First-principles data

PBEsol+DMFT gives BaLaTi2O6 (space group P4/mmm) (external pressure of 10 GPa) a calculated Eg of 0.00 eV. M05-2X gives Al2Se5 (space group C2/m) (external pressure of 3 GPa) a calculated Eg of 4.12 eV. HSE gives lithium barium orthosilicate (Li2BaSiO4) (space group I-42m) (+2% isotropic strain within the (100) plane) a calculated Eg of 6.25 eV. HSE predicts that Co4Ga3Al (space group R-3m) (external pressure of 1.5 GPa) has a calculated Eg of 0.00 eV. GLLB-SC gives Na2SiSe3 (space group Cmc2_1) a calculated Eg of 4.30 eV. AM05 gives stannite copper cadmium tin sulfide (space group I-42m) (under uniaxial strain of +1% in the [110] direction, other dimensions fixed) (remark: doubtful: the gap is so narrow that the bands may be crossed or inverted) a calculated Eg of 0.05 eV. In the lab, unstrained Cu2CdSnS4 (stannite, I-42m) shows a band gap of 1.29 eV (direct). TASK gives C14H12N2S4 (space group P-1) (external pressure of 2 GPa) a calculated Eg of 1.04 eV. r²SCAN predicts that X2-Y2SiO5 (space group C2/c) (+1% biaxial strain in the (010) plane) has a calculated Eg of 5.38 eV. Experimentally, unstrained Y2SiO5 (C2/c) has an optical gap of 6.69 eV (8 K). HSE gives TlCu3Se2 (space group C2/m) (+1.5% isotropic strain within the (001) plane) a calculated Eg of 1.06 eV. HSE gives chalcopyrite-type CuPN2 a calculated Eg of 3.36 eV. HISS+SOC predicts that cadmium sulfide (CdS) (space group P3m1) (using the HgS cell parameters) has a calculated Eg of 2.52 eV. Measurements on unstrained CdS (P63mc) find a band gap of 2.42 eV. DD-r2SCANH predicts that Ba3SSe2 (space group Immm) (sheared by +3% between the [001] and [100] axes) has a calculated Eg of 3.44 eV. HSE gives NaLaNiCuAs2 (space group P-6m2) (+0.8% isotropic strain within the (0001) plane) a calculated Eg of 0.00 eV. GGA-PBEsol gives Hf3GeO8 (space group I-42m) a calculated Eg of 4.56 eV. HSE gives Pd2NiPtGe2 (space group P-4m2) a calculated Eg of 0.00 eV. r²SCAN predicts that InGaAl2P2SbAs (space group Cm) has a calculated Eg of 0.34 eV. SG4 gives InAl2GaSb3As (space group Pm) ((001) biaxial strain, ε∥ = +2%, ε⊥ = 0) a calculated Eg of 0.00 eV. GW (G0W0 from HSE06) predicts that K3AlF6 (space group I4/m) (on the lattice of Rb3AlF6) has a calculated Eg of 10.58 eV. MN12-SX predicts that Ga3AlPSb3 (space group R3m) has a calculated Eg of 0.00 eV. HSE gives KAgCl3 (space group C2/c) a calculated Eg of 0.00 eV. HSE06+D3 predicts that C28H24N2O4S4 (space group P-1) has a calculated Eg of 1.93 eV. HSE06+D3(BJ) gives C14H18Br2N2Pd (space group P-1) (external pressure of 4 GPa) a calculated Eg of 3.79 eV. rVV10 gives C11H15CuCl2N2O2 (space group P1) (external pressure of 1 GPa) (remark: doubtful: the cell isn't fully relaxed) a calculated Eg of 0.50 eV. optB88-vdW gives Ir4Pt6Ni2CuAu3 (space group P1) (at 3 GPa) a calculated Eg of 0.00 eV.